## AgHf₂ in I4/mmm, no. 139, biaxially strained by +3% in the (001) plane
GGA-PBEsol results
D(E) averaged from about 0.2 eV below to about 0.2 eV above E_F: 0.433 states/eV per atom
average v_F: 4.220 10⁵ m/s
E_strained − E_unstrained: 13.90 meV atom⁻¹
half-trace of the in-plane stress tensor (compression negative): 3.582 GPa

## Ti₂TaHfSi₄ in Pmm2, no. 25, P = 6 GPa
RPBE results
D(E) averaged from about 0.2 eV below to about 0.2 eV above E_F: 0.565 states/eV per atom

## Ge-IV, biaxially strained by -2% in the (111) plane
GGA-PBEsol results
D(E) averaged from about 0.2 eV below to about 0.2 eV above E_F: 0.207 states/eV per atom
E_strained − E_unstrained: 7.287 meV atom⁻¹
half-trace of the in-plane stress tensor (compression negative): -2.797 GPa

## MnGeO4 in Cmmm, on the lattice of MnSnO4
DFT-LDA results
remark: doubtful
D(E) averaged from about 0.2 eV below to about 0.2 eV above E_F: 0.073 states/eV per atom
electron spin polarization in an energy window around E_F: 69.55 %

## WVN₂ in Imm2, no. 44, uniaxially strained by -3% along [100], zero transverse strain
r2SCAN meta-GGA results
D(E) averaged from about 0.2 eV below to about 0.2 eV above E_F: 0.478 states/eV per atom
average v_F: 4.310 10⁵ m/s
E_strained − E_unstrained: 20.54 meV atom⁻¹
σ (uniaxial, tension positive): -23.78 GPa

## ZnPdMg₂ in P4/mmm, no. 123, ε_[110] = -3%, uniaxial
GGA-PBE results
D(E) averaged from about 0.2 eV below to about 0.2 eV above E_F: 0.315 states/eV per atom
σ (uniaxial, tension positive): -3.263 GPa

## AlB4N3As2 in Cm, on the lattice of AlB4N3P2
GGA-PBE results
D(E) averaged from about 0.2 eV below to about 0.2 eV above E_F: 0.173 states/eV per atom

## HfSiTe in P4/nmm, no. 129, ε_[110] = -3%, uniaxial
DFT-LDA results
D(E) averaged from about 0.2 eV below to about 0.2 eV above E_F: 0.208 states/eV per atom

## MnB₂ in P6/mmm, no. 191, sheared by +4.5% between the [112̄0] and [0001] axes
DFT-LDA results
remark: not the ground state
D(E) averaged from about 0.2 eV below to about 0.2 eV above E_F: 0.340 states/eV per atom
average v_F: 4.608 10⁵ m/s
electron spin polarization in an energy window around E_F: -0.21 %
largest atomic spin magnetic moment: 1.682 μB
experiment: unstrained MnB2 (P6/mmm): ordered moment 2.6 μB (powder, for Mn, neutron diffraction)

## GaGe₂SbTe₅ in P3m1, no. 156, biaxially strained by -0.75% in the (0001) plane
rVV10 results
D(E) averaged from about 0.2 eV below to about 0.2 eV above E_F: 0.353 states/eV per atom
E_strained − E_unstrained: 0.778 meV atom⁻¹
half-trace of the in-plane stress tensor (compression negative): -0.479 GPa

## Nb₃HfSi₄ in Pm, no. 6
GGA-PBEsol results
D(E) averaged from about 0.2 eV below to about 0.2 eV above E_F: 0.528 states/eV per atom

## Al₃Ni₂Co in P4/mmm, no. 123
GGA-PBEsol results
D(E) averaged from about 0.2 eV below to about 0.2 eV above E_F: 0.487 states/eV per atom

## NaCl-type AgF, ε_[001] = +2.4%, uniaxial
optB88-vdW results
remark: doubtful
D(E) averaged from about 0.2 eV below to about 0.2 eV above E_F: 0.133 states/eV per atom

## ZrLaBr₂, 2D sheet, biaxial strain ε_∥ = +1.2%
GGA-PBEsol results
D(E) averaged from about 0.2 eV below to about 0.2 eV above E_F: 1.191 states/eV per atom

## NiRuGe₂ in P2₁, no. 4, biaxially strained by -1.6% in the (010) plane
GGA-PBEsol results
remark: doubtful
D(E) averaged from about 0.2 eV below to about 0.2 eV above E_F: 0.179 states/eV per atom

## TaMnS₄ in P6̄m2, no. 187, P = 0.5 GPa
rev-vdW-DF2 results
D(E) averaged from about 0.2 eV below to about 0.2 eV above E_F: 0.686 states/eV per atom
electron spin polarization in an energy window around E_F: 31.77 %
largest atomic spin magnetic moment: 1.256 μB

## B20 NiSi, biaxially strained by +2% in the (001) plane
r2SCAN meta-GGA results
D(E) averaged from about 0.2 eV below to about 0.2 eV above E_F: 0.306 states/eV per atom

## Cu6PtGa in P4/mmm, -3% biaxial strain in the (110) plane, other dimensions held
RPBE results
D(E) averaged from about 0.2 eV below to about 0.2 eV above E_F: 0.336 states/eV per atom

## MgSnTe₂ in R3̄m, no. 166, P = 3 GPa
DFT-LDA results
remark: doubtful
D(E) averaged from about 0.2 eV below to about 0.2 eV above E_F: 0.081 states/eV per atom

## MoWGeSi₃ in Amm2, no. 38, uniaxially strained by -2.25% along [010], zero transverse strain
DFT-LDA results
remark: doubtful
D(E) averaged from about 0.2 eV below to about 0.2 eV above E_F: 0.118 states/eV per atom

## Nb₃ZrC₄ in R3̄m, no. 166, (0001) in-plane biaxial strain of +2%, no out-of-plane cell relaxation
optB88-vdW results
D(E) averaged from about 0.2 eV below to about 0.2 eV above E_F: 0.345 states/eV per atom

## Ti₂TaZrSi₄ in Cmmm, no. 65, ε_[100] = +0.5%, uniaxial
GGA-PBEsol results
D(E) averaged from about 0.2 eV below to about 0.2 eV above E_F: 0.576 states/eV per atom
E_strained − E_unstrained: 0.129 meV atom⁻¹
σ (uniaxial, tension positive): 0.766 GPa

## Sn₂Ag₃Ni₃ in Pm, no. 6
SCAN results
D(E) averaged from about 0.2 eV below to about 0.2 eV above E_F: 0.503 states/eV per atom

## SnCoH₃ in Cmcm, no. 63, P = 4 GPa
rVV10 results
D(E) averaged from about 0.2 eV below to about 0.2 eV above E_F: 0.387 states/eV per atom

## VWO₄ in Cmmm, no. 65
BLYP results
D(E) averaged from about 0.2 eV below to about 0.2 eV above E_F: 0.442 states/eV per atom
electron spin polarization in an energy window around E_F: 55.93 %
largest atomic spin magnetic moment: 1.631 μB

## 3R-NbS₂, sheared by +2.25% between the [0001] and [112̄0] axes
GFN1-xTB (tight binding) results
D(E) averaged from about 0.2 eV below to about 0.2 eV above E_F: 1.401 states/eV per atom
average v_F: 1.171 10⁵ m/s
E_strained − E_unstrained: -0.429 meV atom⁻¹
τ: -0.315 GPa

## L10 ZnPd in P4/mmm, no. 123
GGA-PBEsol results
D(E) averaged from about 0.2 eV below to about 0.2 eV above E_F: 0.210 states/eV per atom
average v_F: 11.51 10⁵ m/s
isotropic shear modulus μ (Hill approximation): 60.69 GPa
isotropic Young's modulus in the Voigt–Reuss–Hill (VRH) scheme: 162.4 GPa
single-crystal elastic constant C11: 256.2 GPa
single-crystal elastic constant C12: 103.2 GPa

## Heusler AlFe₂Mn in Fm3̄m, no. 225
GGA-PBEsol results
remark: not the ground state
D(E) averaged from about 0.2 eV below to about 0.2 eV above E_F: 0.504 states/eV per atom
average v_F: 1.124 10⁵ m/s
electron spin polarization in an energy window around E_F: 78.87 %
largest atomic spin magnetic moment: 2.191 μB

## NiAgIn in P63/mmc, on the lattice of NiCuIn
WC results
D(E) averaged from about 0.2 eV below to about 0.2 eV above E_F: 0.450 states/eV per atom
largest atomic spin magnetic moment: 0.000 μB

## TaZrC₂ in R3̄m, no. 166
r2SCAN meta-GGA results
D(E) averaged from about 0.2 eV below to about 0.2 eV above E_F: 0.268 states/eV per atom
average v_F: 7.711 10⁵ m/s

## NiAs-type NiSb
r2SCAN+rVV10 results
D(E) averaged from about 0.2 eV below to about 0.2 eV above E_F: 0.448 states/eV per atom
average v_F: 7.232 10⁵ m/s

## HgGe₄S₅ in I4/mmm, no. 139
AM05 results
D(E) averaged from about 0.2 eV below to about 0.2 eV above E_F: 0.162 states/eV per atom